When m-Li2ZrO3 (treated as non-magnetic) is calculated with DFT-r2SCAN, the volume is 10 Å³/atom.
When a substitutional chromium impurity at the silicon site in wurtzite SiC is calculated with the study of a defect in HSE06 (with r2SCAN's lattice and size correction), the donor level below the CBM (HSE06) is 3.16 eV, the defect acceptor charge transition level (CTL) relative to EV from the HSE06 hybrid functional is 2.29 eV and the HSE06 trap depth of the deepest defect level, relative to the nearest band edge is 0.87 eV.
We ran DFT-r2SCAN on Mg6Pt5Cu (space group P2/m) and found that its modulus of rigidity (G) is 57 GPa and its Young's modulus E is 149 GPa.
We ran r2SCAN+rVV10 on InAl2P3(010) surface (space group Cc) and found that its semi-local DFT electron affinity (EA) is 3.87 eV and its VBM depth below vacuum (semi-local functional) is 5.76 eV.
We ran DFT-r2SCAN on ScRh3Ge2 (space group P63/mmc) and found that its net spin moment is 0.0 μB per atom.
We ran r2SCAN, with faces that a learned potential relaxed and DFT didn't on V2AlB6 (space group P6/mmm) and found that its nanoparticle formation energy ΔEf at a size of 5 nm, using slab models relaxed only with a machine-learned interatomic potential is -0.351 eV per atom.
We ran DFT-r2SCAN on Sr3CaMn2O8 (space group P4mm) and found that its bulk modulus B is 143 GPa.
When Cu16MgCd7O32 (space group I-4) is calculated with r2SCAN+U, the bulk modulus B is 148 GPa.
In experiments on Nb5Si3 (I4/mcm), the volume is 15.91 Å³/atom (diffraction). We ran DFT-r2SCAN on Nb5Si3 (space group I4/mcm) and found that its volume is 16 Å³/atom.
In the lab, CuFeO2 (delafossite, rhombohedral, R-3m) shows a saturation moment per atom of 1.25 μB (powder, in a saturating field, 8 K, pulsed-field magnetization). When 2H-CuFeO2 is calculated with r2SCAN+U, the net spin moment is 0.0 μB per atom.
We ran r2SCAN+U on scheelite-type SrCrO4 and found that its bulk modulus B is 77 GPa.
When AlTi2O5 (space group Cmcm) is calculated with DFT-HSE06, the calculated Eg (direct) is 1.62 eV, the ρ is 3.87 g cm⁻³ and the decomposition energy ΔEd (compound minus competing phases) is 27 meV atom⁻¹.
When Mg2Ru3O8 (space group C2/m) is calculated with DFT-r2SCAN, the net spin moment is 0.0 μB per atom.
When FeCoNi2 (space group P4/mmm) is calculated with DFT-r2SCAN, the modulus of rigidity (G) is 88 GPa and the Young's modulus E is 230 GPa.
When AlSn16(BF4)7F28 (space group Cm) is calculated with r2SCAN+rVV10, the net spin moment is 0.0 μB per atom.
In the lab, HfC (Fm-3m) shows a density of 12.3 g/cm³ (cubic, 293 K) and a cohesive energy of 8.505 eV per atom (NaCl type). When rock-salt HfC is calculated with r2SCAN+rVV10, the ρ is 12.74 g cm⁻³, the cohesive energy is 8.32 eV per atom and the DOS(EF) is 0.116 per eV per atom.
Experiment gives Cu2MgSiS4 (Pmn21) a volume of 18.83 Å³/atom (293 K, diffraction). We ran DFT-r2SCAN on Cu2MgSiS4 (space group I-42m) and found that its volume is 19 Å³/atom.
When TlZnPO4 (space group P21) is calculated with DFT-HSE06, the formation energy is -1.9 eV per atom.
We ran r2SCAN+rVV10 on the (210) surface of ZnHfN2 (space group Pna21) (remark: may be polar) and found that its E_surf is 2.1 J m⁻².
When the (112) surface of Zn3GaO4 (space group I-42m) is calculated with DFT-r2SCAN, the r2SCAN molecular adsorption energy of CH4 is -0.08 eV.
We ran r2SCAN+rVV10 on Y2MoRu3 (space group R-3m) (remark: the magnetic order is undecided) and found that its site magnetic moment (max.) is 0.30 μ_B, its volume magnetization μ0M is 0.08 T, its abs((N_↑ − N_↓)/(N_↑ + N_↓)) at EF is 8 % and its energy advantage of parallel spin alignment over the best alternative arrangement is 0.0 meV per magnetic atom.
When Mo on Th's site in Th2Se5 (space group Pbcn) is calculated with r2SCAN, against HSE06's band edges, the energy separation between the deepest defect level and the nearest band edge is 0.24 eV.
When Ba2CuO2I (space group P21/m) is calculated with r2SCAN+rVV10, the modulus of rigidity (G) is 12 GPa and the Young's modulus E is 33 GPa.
When In2SbHSe2 (space group P21/m) (treated as non-magnetic) is calculated with r2SCAN+rVV10, the volume is 28 Å³/atom.